Calculated properties

crystal  space group  theory  G [GPa]  Young's modulus of elasticity [GPa]  Poisson's ratio  crystal density [g/cm^3]  modulus of hydrostatic compression [GPa]  universal anisotropy index (5G_V/G$_R$ + K$_V$/K$_R$ − 6)  observed
CoIrO4  Cmmm  r²SCAN+U  84.1  218  0.30  8.37  173  2.2  -
Sr3LaSb3  Cc  r²SCAN+rVV10  26.1  64.6  0.24  5.27  40.9  0.27  -
AgCd  Pm-3m  DFT-r2SCAN  19.3  53.8  0.40  9.78  88.2  18  -
CrLiMo$_2$O$_8$  P$\bar{1}$, no. 2  r²SCAN+U  32.1  82.0  0.28  4.03  47.6  2.5  -
rutile chromium(IV) oxide  -  r²SCAN+U  119  307  0.29  4.90  242  2.0  density 4.89 g/cm³ (rutile, X-ray density), bulk modulus 235 GPa (powder, high-pressure X-ray diffraction)
Ca6AlN5  P63/mcm  DFT-r2SCAN  34.8  91.0  0.31  2.71  79.2  2.1  -
BiTi4S8  C2  DFT-r2SCAN  32.3  80.5  0.25  3.90  51.0  0.78  -
Co$_4$NbNi  F$\bar{4}$3m, no. 216  DFT-r2SCAN  77.9  207  0.33  8.94  203  0.08  -
AlLi$_3$O$_4$Rb$_2$  Ibam, no. 72  DFT-r2SCAN  29.9  75.5  0.26  3.55  52.4  3.1  -
Mg$_5$PdY  Cmcm, no. 63  DFT-r2SCAN  23.2  60.7  0.31  3.41  51.8  2.7  -
HfZrCu2  P4/mmm  DFT-r2SCAN  44.6  120  0.35  9.64  129  0.15  -
MnPRh  P$\bar{6}$2m, no. 189  DFT-r2SCAN  77.4  202  0.30  7.78  169  0.02  bulk modulus 213.5 GPa (high-pressure X-ray diffraction)
Ta$_4$W  I4/m, no. 87  DFT-r2SCAN  75.7  204  0.34  17.1  219  0.05  Ta0.8W0.2 (alloy, Im-3m): Young's modulus 269 GPa (polycrystal, powder metallurgy, read from smoothed curve)
Zr2NbGe  P4/mmm  DFT-r2SCAN  49.4  131  0.33  7.46  128  0.47  -
BiClO$_2$Sr  Cmcm, no. 63  DFT-r2SCAN  18.2  48.2  0.32  6.03  41.7  4.9  -
SrLaAu2Ge2  Imm2  DFT-r2SCAN  30.9  80.9  0.31  8.62  64.8  0.96  -
FeP$_2$RuSc  I$\bar{4}$m2, no. 119  DFT-r2SCAN  106  270  0.27  6.38  193  0.14  -
tetragonal antiperovskite AsCr$_3$N  -  DFT-r2SCAN  97.0  240  0.24  6.83  153  0.31  -
BaCa2Zn2Ga2  R-3m  DFT-r2SCAN  22.2  54.6  0.23  4.31  31.4  0.98  -
NbNiRu  Amm2  DFT-r2SCAN  94.4  251  0.33  10.1  244  0.62  -
stannic fluoride  Cmmm, no. 65  r²SCAN+rVV10  27.4  67.2  0.22  5.13  27.4  3.3  SnF4 (I4/mmm): density 4.78 g/cm³ (292 K)
In$_3$Pd$_7$  C2/m, no. 12  DFT-r2SCAN  49.0  133  0.35  11.1  152  0.80  -
Ge$_4$Pd$_3$RhY$_2$  P$\bar{4}$m2, no. 115  DFT-r2SCAN  34.1  94.3  0.38  8.21  132  0.73  -
C$_3$H$_5$AgOS$_2$  P2$_1$/c, no. 14  r²SCAN+rVV10  7.3  18.8  0.29  2.70  14.1  0.41  -